First-principles data

Ta6PtSn intermetallic (Pm-3, No. 200) was studied in PBEsol, where its formation energy per atom equals -0.21 eV per atom.
chalcopyrite MgSiP2 (I-42d) was studied in LDA (remark: doubtful: it includes the strain energy of another functional's geometry), where its formation energy per atom equals -0.43 eV per atom.
Ti2Mo2C3N (Cmmm, No. 65) was studied in HSE06, where its density of states within about 0.2 eV of the Fermi energy equals 0.220 states/eV per atom.
the lanthanum yttrium oxide LaYO4 (P1, No. 1) was studied in r2SCAN, where its formation energy per atom equals -3.11 eV per atom.
WRh intermetallic (Pmma, No. 51) (+2.4% isotropic strain within the (010) plane) was studied in r2SCAN, where its density of states within about 0.2 eV of the Fermi energy equals 0.757 states/eV per atom, its average band velocity magnitude at EF equals 5.168 10⁵ m/s, its E_strain equals 33.95 meV per atom and its mean in-plane stress (negative in compression) equals 14.95 GPa.
the cesium rubidium indium oxide CsRbIn2O2 (Cm, No. 8) was studied in LDA, where its average volume per atom equals 24.7 Å³ per atom.
Within PET-MAD-S 1.6 (machine-learned potential), Rh2CuV intermetallic (Fm-3m, No. 225) is found to have a lowest Γ-point phonon frequency excluding acoustic modes (imaginary reported as negative) of 179.0 cm-1.
Within PBEsol, Fe3Al2Si (P4/mmm) (remark: doubtful: it relaxed to a cell whose proportions differ from the given one's by over 8%) is found to have a formation energy per atom of -0.49 eV per atom.
the calcium hafnium oxide Ca2Hf3O8 (C2/m, No. 12) was studied in r2SCAN, where its formation energy per atom equals -3.63 eV per atom.
Bi2STeBr2 (P3m1, No. 156) was studied in PET-MAD-S 1.6+D3(BJ) (machine-learned potential), where its lowest Γ-point phonon frequency excluding acoustic modes (imaginary reported as negative) equals 20.18 cm-1.
the lithium yttrium selenide LiYSe2 (R3m, No. 160) was studied in PBEsol, where its effective mass of electrons equals 0.58 m0.
Within PBEsol, the beryllium bismuth oxide BeBiO3 (R3, No. 146) is found to have a lowest Γ-point phonon frequency excluding acoustic modes (imaginary reported as negative) of 55.07 cm-1.
Within PBEsol, MgCd2ZnO4 (Amm2) is found to have an aggregate shear-wave velocity VS of 2.166 km s⁻¹ and a ΘD (elastic) of 304.0 K.
Rb2YScSeS3 (Pm, No. 6) was studied in HSE06, where its average volume per atom equals 26.7 Å³ per atom.
Within r2SCAN, the strontium tin sulfide Sr2SnS4 (P2_1/m, No. 11) is found to have an effective mass of electrons of 0.47 m0.
Within BEEF-vdW, FePd7 intermetallic (Fm-3m, No. 225) is found to have an average volume per atom of 15.4 Å³ per atom.
Within PBEsol, Ge4SnS3Se2 (Imm2) is found to have a ρ_calc of 5.158 g/cc, a mean distance to the closest neighbouring atom of 2.617 Å, an a of 3.860 Å, a b lattice parameter of 5.535 Å, a lattice parameter c of 19.99 Å and an average of the 6 shortest interatomic distances from the Ge site of 2.766 Å.
the iridium zinc silicide Ir2ZnSi (P4/mmm, No. 123) was studied in HSE06, where its theoretical band gap equals 0.00 eV.
Within r2SCAN, Hf3TiCN3 (Immm, No. 71) is found to have an average volume per atom of 11.4 Å³ per atom.
the magnesium zinc oxide MgZn2O3 (Pmn2_1, No. 31) was studied in DD-PBE0, where its theoretical Eg^dir equals 3.842 eV. In experiments on MgZn2O3 (alloy, P63mc), the band gap is 3.99 eV (film, optical transmission).
RhCuAl4 intermetallic (R-3m, No. 166) was studied in PET-MAD-S 1.6 (machine-learned potential), where its elastic stiffness coefficient c44 equals 48.69 GPa, its Poisson's ratio from the Hill-averaged bulk and shear moduli equals 0.321, its aggregate compressional wave velocity VP equals 5.917 km s⁻¹, its aggregate shear-wave velocity VS equals 3.040 km s⁻¹ and its ΘD (elastic) equals 399.4 K.
10H-ZnS (P6_3mc, No. 186) (+0.75% isotropic strain within the (11-20) plane) was studied in HSE06, where its theoretical band gap equals 3.31 eV. Measurements on unstrained ZnS (zinc blende, F-43m) find a band gap of 3.7 eV.
LaCoAl5 (P4/mmm) was studied in PBEsol (remark: without LO-TO splitting), where its top zone-centre optical mode equals 377 cm-1.
Within r2SCAN, Y10PN (P2/m, No. 10) (+1% isotropic strain within the (001) plane) (remark: without LO-TO splitting) is found to have a top zone-centre optical mode of 379 cm-1.